Task: estimate the r²SCAN result for the (010) surface of Mo2CoB2 (Immm) (no spin).
Answer: surface energy per unit area 3.42 J/m^2

Task: estimate the HSE result for GePN3 (P21).
Answer: computed bandgap energy 5.49 eV

Q: What does r²SCAN give for cubic Co10OsB3 (Fm-3m, #225)?
A: The atomic volume is 9.9 Å3/atom.

Q: What does the RPA on the bulk modulus (on r2SCAN's orbitals) give for orthorhombic ZnGeAsP (I212121, #24)?
A: The B0 (RPA) is 76.8 GPa.

Task: estimate the HSE result for Sb4Te3Se3 (Cm).
Answer: computed minimum direct band gap 0.31 eV and computed Eg^SOC 0.00 eV
Experimentally, Sb2Se1.5Te1.5 (alloy) has an optical gap of 0.09 eV (optical properties).

Task: estimate the r²SCAN result for tetragonal LaCu4Si3 (P4/mmm, #123).
Answer: atomic volume 15.8 Å3/atom

Q: What does r2SCAN+DMFT at 600 K with a fixed double counting, paramagnetic give for orthorhombic ZrV3C (Pnma, #62)?
A: The DMFT spectral gap in the paramagnetic state is 0.0 eV, the DMFT mass enhancement is 1.18, the largest DMFT instantaneous on-site magnetic moment (z component) is 1.81 μB and the largest long-time local moment (z component, paramagnetic DMFT) is 0.18 μB.

Q: What does r²SCAN give for tetragonal Ca2ZnN2 (I4/mmm, #139)?
A: The bulk modulus K is 88 GPa.

Q: What does r2SCAN fit to orders, Monte Carlo give for CoTeO3 (Pnma) (transition: Néel)?
A: The Néel temperature TN from a fit to the energies of magnetic orderings is 44 K.
As measured, it has a Néel temperature of 78 K (from the magnetic susceptibility).

Q: What does the RPA on formation and cohesion (on r2SCAN's orbitals) give for hexagonal SnNbS2 (P63/mmc, #194)?
A: The atomisation energy per atom within the random phase approximation (RPA) is 4.90 eV atom⁻¹.

Q: What does r²SCAN give for Fe2Ni9Cu (P4/mmm)?
A: The atomic volume is 10.8 Å3/atom.

Task: estimate the r²SCAN result for rock salt ScSb (Fm-3m, #225).
Answer: computed bandgap energy 0.00 eV

Task: estimate the r²SCAN result for hexagonal Mn3Sb (P63/mmc, #194).
Answer: bulk modulus K 65 GPa

Task: estimate the r2SCAN+rVV10 result for trigonal Ca5O4(OH)2 (P-3m1, #164).
Answer: magnetic moment per atom 0.00 μB/atom

Q: What does the RPA on formation and cohesion (on r2SCAN's orbitals) give for Mn15Co4Ga (P4/mmm) (remark: from α-Mn and ferromagnetic hcp Co)?
A: The energy of formation from the elements within the RPA is -0.01 eV atom⁻¹.

Task: estimate the r²SCAN result for orthorhombic Sc2CuSi3 (Fmmm, #69).
Answer: theoretical density 4.00 g/cm³, energy above the convex hull of competing phases 17 meV/atom, cohesive energy per atom 4.97 eV atom⁻¹ and total DOS at the Fermi energy 0.29 per eV per atom

Task: estimate the r2SCAN+U result for triclinic BiMnO(AsO4) (P-1, #2).
Answer: formation energy per atom -1.69 eV atom⁻¹

Q: What does HSE give for monoclinic Na3AlF6 (P21/c, #14)?
A: The computed minimum direct band gap is 9.61 eV.

Task: estimate the r²SCAN result for the (001) surface plane of orthorhombic Zr4ZnO2 (Cmcm, #63).
Answer: surface energy per unit area 1.56 J/m^2

Q: What does the RPA on formation and cohesion (on r2SCAN's orbitals) give for orthorhombic Na2ZnGe (Cmcm, #63)?
A: The atomisation energy per atom within the random phase approximation (RPA) is 1.94 eV atom⁻¹ and the energy of formation from the elements within the RPA is -0.193 eV atom⁻¹.

Q: What does PBEsol+DMFT at 600 K with a fixed double counting, paramagnetic give for tetragonal Cr3GeN (P-421m, #113)?
A: The DMFT spectral gap in the paramagnetic state is 0.0 eV, the DMFT mass enhancement is 2.83, the γ_DMFT per f.u. is 47.6 mJ/(mol K²), the largest DMFT instantaneous on-site magnetic moment (z component) is 2.52 μB and the largest long-time local moment (z component, paramagnetic DMFT) is 1.50 μB.

Task: estimate the G0W0@r2SCAN (with r2SCAN's spin-orbit coupling added) result for Ge3TeSe2 (P3m1).
Answer: computed spin-orbit-corrected G0W0 minimum direct gap 0.78 eV and computed direct QP gap minus fundamental QP gap (G_0W_0, SOC included) 0.19 eV

Task: estimate the r²SCAN result for tetragonal LiInO2 (P4/nmm, #129).
Answer: atomic volume 11.4 Å3/atom

Task: estimate the PBEsol+DMFT at 600 K with a fixed double counting, paramagnetic result for orthorhombic VSe5 (Cmcm, #63).
Answer: DMFT spectral gap in the paramagnetic state 0.0 eV, largest DMFT instantaneous on-site magnetic moment (z component) 1.99 μB and largest long-time local moment (z component, paramagnetic DMFT) 1.24 μB

Task: estimate the r²SCAN result for the (110) surface plane of tetragonal Cu3AsTe4 (I-42m, #121).
Answer: surface energy per unit area 0.32 J/m^2

Task: estimate the r2SCAN+U result for cubic Ni2TiO4 (Fd-3m, #227).
Answer: shear modulus G 75 GPa and Young's modulus E 199 GPa

Task: estimate the r²SCAN result for the (110) surface plane of monoclinic Sn5S6 (C2/m, #12).
Answer: valence band maximum below the vacuum level 5.14 eV

Task: estimate the r²SCAN result for tetragonal Ba4SbAsO (I4mm, #107).
Answer: shear modulus G 20 GPa and Young's modulus E 51 GPa

Task: estimate the r2SCAN+DMFT at 600 K with a fixed double counting, paramagnetic result for rhombohedral Sc2Fe3Ir (R-3m, #166).
Answer: DMFT spectral gap in the paramagnetic state 0.0 eV, largest DMFT instantaneous on-site magnetic moment (z component) 2.08 μB and largest long-time local moment (z component, paramagnetic DMFT) 1.11 μB

Q: What does derived from the RPA on the spins' coupling (on r2SCAN+U's orbitals) give for rhombohedral CuFeO3 (R-3, #148)?
A: The RPA energy of the ferromagnetic state relative to the most stable antiparallel order is 260 meV per magnetic atom.

Task: estimate the HSE06 fit to orders result for Tb2NiMnO6 (P21/c) (transition: Curie).
Answer: mean-field Curie temperature from HSE06 energy mapping 169 K, Curie-Weiss temperature from HSE06 energy mapping 159 K, width of the magnon spectrum from mapping HSE06 energies of magnetic orders onto a spin model 77 meV and magnon stiffness by total-energy mapping with HSE06 68 meV Å²

Task: estimate the r²SCAN result for the (201) surface plane of calcium ferrite-type NaTi2O4.
Answer: surface energy per unit area 1.08 J/m^2